{"formula": "Fe2Co2PtNi", "sg": "P4mm", "case": "-1.2% biaxial strain in the (001) plane", "xc": "DFT-PBE", "lattice parameter a [Å]": 2.835, "cell length c [Å]": 9.008, "theoretical density [g/cm3]": 11.09, "avg. NN distance r_NN [Å]": 2.454, "minimum first-shell distance around Fe [Å]": 2.403, "longest Fe bond length in the first coordination shell [Å]": 2.476}
{"formula": "rock-salt ZnS", "sg": "Fm-3m", "xc": "DFT-PBEsol", "remark": "doubtful", "density of states N(E) averaged over approximately E_F ± 0.2 eV [states/eV per atom]": 0.135}
{"formula": "SnF2", "sg": "P41212", "case": "(110)-plane biaxial strain: +1%", "xc": "DFT-PBE", "lowest zone-center optical phonon frequency (negative if imaginary) [cm^-1]": 28.57, "mean high-frequency relative permittivity": 3.159, "static refractive index n(0) averaged over directions": 1.777}
{"formula": "VB2", "sg": "P6/mmm", "case": "on the lattice of TaB2", "xc": "DFT-PBEsol", "θ_D^el [K]": 911.3, "expt.": "unstrained VB2 (P6/mmm): Debye temperature = 850 K (calorimetric, low-temperature specific heat)"}
{"formula": "LiBS2", "sg": "I-42d", "xc": "DFT-PBEsol", "m_e* [m₀]": 0.42}
{"formula": "Li2TaNbO6", "sg": "R-3", "case": "+0.8% biaxial strain in the (0001) plane", "xc": "DFT-PBEsol", "lattice parameter a [Å]": 5.203, "cell length c [Å]": 13.64, "theoretical density [g/cm3]": 5.976, "avg. NN distance r_NN [Å]": 1.988, "minimum first-shell distance around Li [Å]": 2.008, "longest Li bond length in the first coordination shell [Å]": 2.008}
{"formula": "Sn3HfO8", "sg": "P2/m", "xc": "DFT-PBE", "harmonic mean of the directional hole effective masses [m₀]": 1.598}
{"formula": "Al4GaY3O12", "sg": "R3", "xc": "DFT-PBEsol", "harmonic mean of the directional hole effective masses [m₀]": 1.701}
{"formula": "V3ZnO7", "sg": "R-3", "xc": "PBE+U", "mean atomic volume [A^3/atom]": 12.0}
{"formula": "Al2YLaO6", "sg": "I-42m", "case": "uniaxial [100] strain of -0.8%", "xc": "DFT-PBEsol", "mean atomic volume [A^3/atom]": 10.4}
{"formula": "InS", "case": "ultrathin sheet", "xc": "PBE+SOC", "EA [eV]": 4.37}
{"formula": "half-Heusler NiErSb", "sg": "F-43m", "xc": "DFT-PBEsol", "remark": "doubtful", "density of states N(E) averaged over approximately E_F ± 0.2 eV [states/eV per atom]": 1.610, "spin polarization P close to the Fermi level [%]": -82.61}
{"formula": "hexagonal BN", "case": "pressurized to 1 GPa", "xc": "rev-vdW-DF2", "mean atomic volume [A^3/atom]": 8.7, "expt.": "BN (P63/mmc) at ambient pressure: volume = 9.04 Å³/atom (diffraction)"}
{"formula": "O3-NiO2", "xc": "PBE+D3(BJ)", "harmonic mean of the directional hole effective masses [m₀]": 3.772}
{"formula": "Ca3AsSb", "sg": "Pmm2", "case": "(001)-plane biaxial strain: +2%", "xc": "DFT-PBE", "remark": "without LO-TO splitting", "highest optical phonon frequency at Γ [cm^-1]": 233}
{"formula": "SnSbF", "sg": "P-6m2", "case": "at 8 GPa", "xc": "r2SCAN+rVV10", "density of states N(E) averaged over approximately E_F ± 0.2 eV [states/eV per atom]": 0.388, "average Fermi velocity [10⁵ m/s]": 8.125}